First-principles data

| Crystal | Space group | System | Theory | Computed Eg (direct) [eV] | observed |
|---|---|---|---|---|---|
| zinc-blende gallium(III) antimonide | - | - | r²SCAN | 0.394 | band gap = 0.81 eV (zinc blende, 0 K, temperature-dependent photoluminescence) |
| KMgSb | P4/nmm | - | RPBE | 1.248 | - |
| trigonal Mo2Se3Te | P3m1 | -2% biaxial strain in the (0001) plane | WC | 1.115 | Mo2Se3Te (alloy, P63/mmc): optical gap = 1.42 eV (1 layer, photoluminescence peak) |
| ZrTiS4 | P-3m1 | +2.4% biaxial strain in the (0001) plane, other dimensions held | r²SCAN | 0.494 | - |
| calcium magnesium disilicate diopside | - | +1.5% uniaxial strain along [010], other dimensions held | PBE | 4.902 | - |
| rhombohedral In3GaS6 (indium gallium sulfide) | R3 | -0.75% uniaxial strain along [11-20] | HSE06@PBE | 1.199 | - |
| orthorhombic SrPbTi2O6 (strontium lead titanium oxide) | Pmm2 | at 16 GPa | PBE | 2.186 | - |
| trigonal W2SeTe3 | P3m1 | -1.6% biaxial strain in the (0001) plane | HSE06@PBE | 1.603 | - |